Computed values

Within optB88-vdW, SnPbSi in P3m1 is found to have a DOS within ~0.2 eV of EF of 0.171 states/eV per atom.
scheelite-type YVO₄ was studied in PET-OMAD-S (machine-learned potential), where its atomic volume equals 12 Å³/atom. When YVO4 (I41/amd) is measured, the volume is 13.28 Å³/atom (diffraction).
Within PBEsol, SrHfPt in P4/nmm (remark: without LO-TO splitting) is found to have a highest phonon wavenumber at q = 0 (without LO–TO splitting) of 162 cm-1.
In₂Ga₂P₃Sb in Cmm2, #35 was studied in r2SCAN (remark: without LO-TO splitting), where its highest phonon wavenumber at q = 0 (without LO–TO splitting) equals 326 cm-1.